Computed values

According to r2SCAN meta-GGA, the fluorine interstitial in L12 MnNi3 in Pm-3m, No. 221 has an E_b of one added F atom of -0.71 eV, a volume change on inserting one F atom of 15.3 Å^3 and a change in total magnetization of the cell upon insertion of one F atom of 1.76 μB.
At the r2SCAN+rVV10 level, K2Pt(CN)6 in P-31m, No. 162 shows a ρ of 2.29 g/cm^3, a ΔE vs. competing phases of 231 meV per atom and a cohesive energy of the solid of 5.53 eV atom⁻¹.
At the r2SCAN meta-GGA level, the (110) facet of Zr-Al compound ZrAl2 in Fd-3m, No. 227 shows a WF of 4.19 eV.
According to r2SCAN+rVV10, tin sulfide (SnS2) in I4/mcm, No. 140 has a net spin moment of 0.00 Bohr magnetons per atom.
At the r2SCAN+rVV10 level, Th2Ga in I4/mcm shows a shear modulus μ of 35 GPa and a Young's modulus E of 90 GPa.
At the r2SCAN+rVV10 level, potassium hafnium sulfide (K4HfS4) in P4_2/nmc, No. 137 (face: (0 0 1)) shows an area-averaged γ of the equilibrium crystal shape (ECS) of 0.29 J/m2, an area fraction of the dominant facet family in the Wulff shape of 74 %, an equilibrium crystal shape (ECS) flatness of 1, a Wulff shape elongation of 1.9, an equilibrium morphology sphericity of 0.82 and an energy of formation of a 5 nm nanocrystal of -1.523 eV atom⁻¹.
At the HSE06 hybrid DFT level, InOF in Fddd, No. 70 shows a calculated lowest direct bandgap of 3.11 eV and a bandgap calculated with spin–orbit coupling (SOC) of 3.12 eV.
According to HSE06 hybrid DFT, Sc2GeO5 in C2/c has a calculated band gap of 5.87 eV.
According to r2SCAN+rVV10, La3Si6N11 in P4bm, No. 100 has a ΔE_f of -1.59 eV atom⁻¹.
According to r2SCAN meta-GGA, Ti5VC5 in C2/m has a ΔE_f of -0.85 eV atom⁻¹.
According to r2SCAN, without spin-orbit coupling, over all directions, Cu2AlBSe4 in I-4, No. 82 has a CBM effective mass of 0.19 m0.
At the r2SCAN meta-GGA level, InMo6Se4S4 in P1 shows a net spin moment of 0.00 Bohr magnetons per atom.
According to r2SCAN meta-GGA, K3Ta3O6(BO3)2 in P-62m, No. 189 has a ΔE_f of -2.87 eV atom⁻¹.
According to r2SCAN meta-GGA, barium lanthanum copper oxide (Ba2LaCu3O7) in Pmmm, No. 47 has a net spin moment of 0.00 Bohr magnetons per atom.
According to r2SCAN meta-GGA, the (001) facet of calcium gallium tin oxide (Ca23GaSn4O32) in Cm, No. 8 (remark: may be polar) has a surface energy γ of 0.79 J/m2.
According to r2SCAN meta-GGA, barium silver fluoride (BaAg3F6) in Cmmm, No. 65 (remark: the magnetic order is undecided) has a largest local moment of 0.47 μB, a μ_0M of 0.06 T and an energetic preference for ferromagnetism over the lowest-lying alternative ordering of 1 meV per magnetic atom.
At the r2SCAN+rVV10 level, a neutral silver vacancy in silver zinc gallium telluride (AgZnGaTe3) in I-42d, No. 122 shows a change in total cell magnetization due to one vacancy of 0.00 μB.
According to r2SCAN meta-GGA, TiMnGe2 in Pbam has a shear modulus μ of 80 GPa and a Young's modulus E of 194 GPa.
According to revTPSS, Heusler Fe2MnAl in Fm-3m has a V/N of 11.0 Å³ per atom.
According to r2SCAN meta-GGA, Hf36In18BN18 in Cm, No. 8 (non-spin-polarized) has a calculated band gap of 0.00 eV.
At the the study of adsorption in HSE06+D4 (starting from r2SCAN's structures) level, the (110) facet of chalcopyrite MgSiAs2 in I-42d, No. 122 shows an energy change on hydrogen adsorption using the HSE06 hybrid functional with Grimme's D4 dispersion of 0.03 eV.
According to r2SCAN+rVV10, Sn2SeS in Pmc2_1, No. 26 has a V/N of 25.9 Å³ per atom.
At the r2SCAN meta-GGA level, calcium ruthenium oxide (CaRuO4) in Pbcn, No. 60 shows a ρ of 4.32 g/cm^3, a ΔE vs. competing phases of 3 meV per atom and a cohesive energy of the solid of 5.11 eV atom⁻¹.
According to r2SCAN meta-GGA, the Ta-Co compound Ta5Co in Cmmm, No. 65 has a V/N of 17.0 Å³ per atom.
According to BEEF-vdW, on RPBE's structures, the (0001) surface of MgZr6Pb in P-6m2 has a ΔE_ads of H* (DFT, BEEF-vdW) of -1.18 eV.
According to HSE06 hybrid DFT, orthorhombic MgSiN2 in Pna2_1, No. 33 has a V/N of 10.6 Å³ per atom.
At the r2SCAN+rVV10 level, pyrite-type PtBi2 in Pa-3 shows a V/N of 25.4 Å³ per atom. Measurements on it find a volume of 25.08 Å³/atom (diffraction).
At the r2SCAN with independent particles and HSE06's gap level, yttrium aluminum selenide (YAlSe3) in P2_1/c, No. 14 (gap: HSE06, wavelength: 589, thickness: 500) shows a variation of the optical absorption onset with polarisation of 0.09 eV, an α(589 nm) of 0.00 per μm, a maximum theoretical power conversion efficiency (PCE) of a solar absorber layer 500 nm thick of 5.7 % and an independent-particle electronic dielectric constant of 5.69.
At the r2SCAN meta-GGA level, barium manganese gallium fluoride (BaMnGaF7) in C2/c, No. 15 shows a ρ of 4.93 g/cm^3, a ΔE vs. competing phases of -3 meV per atom and a cohesive energy of the solid of 4.77 eV atom⁻¹.
According to r2SCAN meta-GGA, the Y-Rh-In compound Y3Rh2In3 in P-62m, No. 189 has a K_0 of 85 GPa.
According to r2SCAN meta-GGA, the Hf-Co-Al compound Hf2CoAl8 in P4/mmm, No. 123 has an average formation energy E_f for a vacancy set of 0.97 eV.
At the HSE06 hybrid DFT level, KCuZnTe2 in I-4m2 shows a net spin moment of 0.00 Bohr magnetons per atom.